Within SCAN, La3AlO6 (space group R-3) (on the lattice of La3ScO6) is found to have a calculated bandgap energy of 4.17 eV.
Within PET-OMat-S (machine-learned potential), GaAlNSb (space group Pmm2) is found to have a Hill-averaged shear modulus G_H of 25.12 GPa, a Young's modulus E in the Hill approximation of 66.97 GPa, a Poisson's ratio (Voigt–Reuss–Hill average) of 0.333, a polycrystalline P-wave velocity of 4.442 km s⁻¹, a transverse acoustic velocity v_T in polycrystalline form of 2.223 km s⁻¹ and a Debye temperature (elastic) of 278.3 K.
WSSe (space group P-3m1) (+1.2% uniaxial strain along [1-100]) was studied in GFN1-xTB (tight binding), where its lowest zone-center optical phonon frequency (negative if imaginary) equals 22.44 cm^-1.
ZrRuN2 (space group R-3m) (+1% biaxial strain in the (0001) plane) was studied in PBE, where its elastic strain energy equals 3.912 meV/atom and its average in-plane stress (tensile positive) equals 5.991 GPa.
Within PBE0@PBE, InGaO3 (space group Cm) (+1% uniaxial strain along [001]) is found to have a calculated bandgap energy of 3.45 eV. When unstrained InGaO3 (β-Ga2O3 type, C2/m) is measured, the band gap is 3.3 eV (approximate).
Within PET-OMat-S (machine-learned potential), K2BiAsSnS6 (space group P3) (+3% biaxial strain in the (0001) plane) is found to have an elastic strain energy of 11.19 meV/atom and an average in-plane stress (tensile positive) of 2.056 GPa.
BiCr2SbO6 (space group R3) was studied in r²SCAN, where its magnetic moment equals 0.60 μB/atom.
Within PET-OMat-S (machine-learned potential), SrMnPb2 (space group I4/mmm) (remark: not the ground state) is found to have a volume of 30.9 Å³ per atom.
Sr2AlTaO6 (space group P4/mmm) was studied in r²SCAN (remark: doubtful), where its electron band mass equals 0.43 mₑ.
In4GaAlP6 (space group Cm) (+3% uniaxial strain along [100]) was studied in PBE, where its electron band mass equals 0.06 mₑ.
Within LDA, ordered Ga0.5Al0.5N (space group P3m1) (on the lattice of InAlN2) is found to have a hole effective mass (harmonic mean over directions) of 0.495 mₑ.
Ta3Sn (space group Pm-3n) (+2.4% biaxial strain in the (001) plane) was studied in MACE-MPA-0 (machine-learned potential), where its volume equals 19.1 Å³ per atom. Measurements on unstrained Ta3Sn (Pm-3n) find a volume of 18.36 Å³/atom (diffraction).
TaSe2 (space group P63/mmc) was studied in LDA, where its volume equals 20.8 Å³ per atom. Measurements on it find a volume of 21.58 Å³/atom (diffraction).
IrCoGeSi (space group P21) was studied in PET-OMat-S (machine-learned potential), where its volume equals 13.3 Å³ per atom.
SbAgSn2Al2 (space group P-6m2) was studied in SCAN (remark: doubtful: it includes the strain energy of another functional's geometry), where its heat of formation equals 0.25 eV atom⁻¹.
Bi3V3N8 (space group Pm) (-0.8% uniaxial strain along [100]) was studied in PBE, where its elastic strain energy equals 0.240 meV/atom and its uniaxial stress σ (positive in tension) equals -0.527 GPa.